Simulation summary

rhombohedral NiCoO3 [#146] by r2SCANh → energy of formation -1.26 eV/atom
rhombohedral CsICl2 [#166] by HSE06 hybrid DFT → calculated band gap 3.34 eV
rhombohedral ordered Cs0.5Rb0.5K2P [#166] by LAK → net moment 0.00 μB/atom
orthorhombic SrLa3Ni2O8 [#38] by r2SCAN+U → bulk modulus 154 GPa
orthorhombic Cu3GaO6 [#62] by r2SCAN meta-GGA → net moment 0.00 μB/atom
monoclinic Li12AgTi5Si6O29 [#8] by HSE06 hybrid DFT → calculated least direct gap 2.48 eV
monoclinic Rb2GeF6 [#9] by r2SCAN meta-GGA → volume 18.9 Å³/atom; vs experimental value: Rb2GeF6 (P63mc): volume = 16.35 Å³/atom (diffraction)
monoclinic NiTeO4 [#14] by r2SCAN+U → net moment 0.00 μB/atom
MnTiO3 [R3c], (11-20) surface by r2SCAN+U → surface energy 1.31 J/m2
monoclinic LiBe4In4Al5Si6N20 [#7], (120)-oriented surface by r2SCAN meta-GGA (remark: may be polar) → surface energy 1.99 J/m2
cubic ZrS2 [#227] by r2SCAN+rVV10 → energy of formation -1.79 eV/atom; vs experimental value: ZrS2 (trigonal, P-3m1): formation enthalpy = -569 kJ/mol
Mn4Cu3Ga [P4/mmm] by r2SCAN meta-GGA → density 7.44 g/cm³, states at Fermi level 0.289 per eV per atom